Computed values

crystal; space group; system; measured; theory; remark; result
Sr2ZrSnO6; I4/m; -; -; rigid-ion Morse (force field); -; lowest ω_opt(Γ) (< 0 if imaginary) -45.31 cm⁻¹
Ba2HfO4; I4/mmm; -; -; PET-OMat-S (machine-learned potential); -; lowest ω_opt(Γ) (< 0 if imaginary) 83.12 cm⁻¹
zinc blende AsIn; -; biaxially strained by +1.5% in the (110) plane; -; PBEsol+D3(BJ)-ATM; -; lowest ω_opt(Γ) (< 0 if imaginary) 210.0 cm⁻¹
2H-CuAlO2; P63/mmc; -; CuAlO2 (R-3m): electronic permittivity = 3.6 (single crystal, along c, refractive index from interference fringes); GGA-PBEsol; -; "lowest ω_opt(Γ) (< 0 if imaginary) 72.56 cm⁻¹; mean electronic dielectric constant ε_∞ 5.652"
ScZnAlO4; R3m; -; -; GGA-PBEsol; -; lowest ω_opt(Γ) (< 0 if imaginary) 94.17 cm⁻¹
AlBaPb; P6̄m2, #187; -; -; vdW-DF2; -; lowest ω_opt(Γ) (< 0 if imaginary) -86.80 cm⁻¹
SnSiO4; I-4; -; -; GGA-PBEsol; -; lowest ω_opt(Γ) (< 0 if imaginary) 118.0 cm⁻¹
Ge2SSe; -; sheet; -; PET-OMat-S (machine-learned potential); doubtful: it relaxed to a cell whose proportions differ from the given one's by over 8%; lowest ω_opt(Γ) (< 0 if imaginary) 74.03 cm⁻¹
ordered InSe₀.₇₅S₀.₂₅; P3m1, #156; -; -; PET-MAD-S 1.6+D3(BJ) (machine-learned potential); -; lowest ω_opt(Γ) (< 0 if imaginary) 18.71 cm⁻¹
As₂Cu₄LiP; P4/mmm, #123; -; -; PET-OMAD-S (machine-learned potential); -; lowest ω_opt(Γ) (< 0 if imaginary) -81.54 cm⁻¹
Hf₂Mg₃O₇; Cmc2₁, #36; -; -; MACE-MPA-0 (machine-learned potential); -; lowest ω_opt(Γ) (< 0 if imaginary) -66.99 cm⁻¹
hexagonal close-packed Ni; -; -; -; EAM (force field); -; lowest ω_opt(Γ) (< 0 if imaginary) 145.3 cm⁻¹
Sn₂Sr; P6/mmm, #191; -; -; LDA; -; lowest ω_opt(Γ) (< 0 if imaginary) -32.43 cm⁻¹
ordered Ge₀.₂₅Si₀.₇₅; P2/m, #10; uniaxial strain ε = +1% along [100]; -; GGA-PBE; -; lowest ω_opt(Γ) (< 0 if imaginary) 76.93 cm⁻¹
Al₂BiLaO₆; P4/mmm, #123; -; -; MACE-MPA-0 (machine-learned potential); -; lowest ω_opt(Γ) (< 0 if imaginary) -164.2 cm⁻¹
HfS2; Pa-3; -; -; GGA-PBE; -; lowest ω_opt(Γ) (< 0 if imaginary) -73.66 cm⁻¹
VFeNi6; Fm-3m; -; -; PET-OMat-S (machine-learned potential); -; lowest ω_opt(Γ) (< 0 if imaginary) 124.3 cm⁻¹
AlAs₂In₂Sb; Imm2, #44; +2% [001] uniaxial strain, lateral dimensions fixed; -; CHGNet 0.3.0 (machine-learned potential); -; lowest ω_opt(Γ) (< 0 if imaginary) 11.39 cm⁻¹
OSn; Pmn2₁, #31; biaxially strained by -3% in the (010) plane; -; LDA; -; lowest ω_opt(Γ) (< 0 if imaginary) 97.35 cm⁻¹
AgCsF₂; R3̄m, #166; -; -; PET-MAD-S 1.6 (machine-learned potential); -; lowest ω_opt(Γ) (< 0 if imaginary) 65.55 cm⁻¹
AsBrW; -; two-dimensional (2D) nanosheet, under an in-plane biaxial strain of +1%; -; GGA-PBEsol; -; lowest ω_opt(Γ) (< 0 if imaginary) 141.5 cm⁻¹
hunchunite (Au₂Pb); -; -; -; r²SCAN; -; lowest ω_opt(Γ) (< 0 if imaginary) -25.01 cm⁻¹
Ba3NAs; Pm-3m; +0.5% uniaxial strain along [111]; -; r²SCAN; -; lowest ω_opt(Γ) (< 0 if imaginary) -190.5 cm⁻¹
Au₂CdLiPd₄; Pmmm, #47; -; -; PET-OMat-S (machine-learned potential); -; lowest ω_opt(Γ) (< 0 if imaginary) 48.49 cm⁻¹